Crystal, Symmetry, System, Method, Remark, V/N [Å3/atom], lab value
hexagonal ScInS2, P63/mmc, (10-10)-plane biaxial strain: -1%, DFT (r2SCAN), -, 22.2, -
Ti2NbAl, P4/mmm, -, DFT (PBEsol), -, 16.4, -
orthorhombic TiRhPtCu, Pmmm, P = 6 GPa, DFT (r2SCAN), -, 13.5, -
monoclinic Hf2ZrTiO8, C2/m, (001)-plane biaxial strain: +1%, DFT (PBEsol), -, 12.0, -
tetragonal Ti2Fe2Rh2InAl, P-4m2, -, hybrid DFT (HSE06), -, 13.7, -
rhombohedral Co4NiPd3, R-3m, -, PET-OMat-S (machine-learned potential), -, 12.7, -
trigonal IrCo2, P-3m1, -, DFT (PBEsol), -, 11.9, -
orthorhombic BaSr3SeTe3, Amm2, (010)-plane biaxial strain: +2%, DFT (r2SCAN), -, 38.8, -
orthorhombic IrCoZn6, Pmm2, -, MACE-MPA-0 (machine-learned potential), -, 13.6, -
rhombohedral K4BeAsP, R3m, -, DFT (PBEsol), -, 32.4, -
Pd5Cu4, I4/mmm, +1% biaxial strain in the (100) plane, EAM (force field), -, 13.8, -
SrCaN4, C2, at 4 GPa, PET-OMAD-S (machine-learned potential), -, 13.0, -
orthorhombic Al4InP2Sb3, Imm2, -, hybrid DFT (HSE06), -, 26.5, -
cubic PuAl3, Pm-3m, -, DFT (r2SCAN), -, 19.0, -
tetragonal ordered Sn0.5Si0.5P, I-42d, -, DFT (r2SCAN), -, 21.7, -
trigonal Na3BiAs6Se12, P-3, -, hybrid DFT (HSE06), -, 28.6, -
rhombohedral LiYbSe2, R-3m, -, DFT (r2SCAN), -, 22.2, -
orthorhombic CaZnO2, Pmmn, -, hybrid DFT (HSE06), -, 11.8, -
cubic Co3NiAl4, Im-3m, -, DFT (r2SCAN), doubtful, 11.5, -
trigonal Ga3Se2S, P3m1, P = 3 GPa, r2SCAN+D3(BJ), -, 21.8, -
monoclinic NbW2Mo8, C2/m, (010)-plane biaxial strain: -1.6%, HSE03, -, 15.3, -
ScIrAl, P-62m, -, DFT (LDA), -, 16.4, -
orthorhombic PdSiTe, Pca21, (100)-plane biaxial strain: +2%, DFT (r2SCAN), -, 20.8, -
tetragonal Ti4RuFe3, I4/mmm, P = 4 GPa, DFT (PBEsol), -, 12.6, -
tetragonal Co2Cu, I4/mcm, -, EAM (force field), -, 12.1, -
Zr7C3N4, R-3m, -1.5% uniaxial strain along [11-20], PET-MAD-S 1.6 (machine-learned potential), -, 12.5, -
hexagonal MnSe (manganese(II) selenide), P63/mmc, ferromagnetic alignment, mBEEF, doubtful: it relaxed to a cell whose proportions differ from the given one's by over 8%, 20.7, MnSe (P63mc): volume 24.70 Å³/atom (diffraction)
monoclinic Mg8TiSi3O16, Pm, -, DFT (PBEsol), -, 10.6, -
monoclinic SnV2O6, C2/c, -, PET-OMat-S (machine-learned potential), -, 11.8, -
tetragonal HgI (mercury(I) iodide), I4/mmm, (001)-plane biaxial strain: -1%, rev-vdW-DF2, -, 34.9, "unstrained HgI (I4/mmm): volume 34.92 Å³/atom (150 K, diffraction)"
tetragonal CoPt6Sn, P4/mmm, -, DFT (PBEsol), -, 15.1, -
cubic ordered Zr0.5Ti0.5Ir3, Fm-3m, -0.8% [001] uniaxial strain, DFT (PBEsol), -, 14.6, -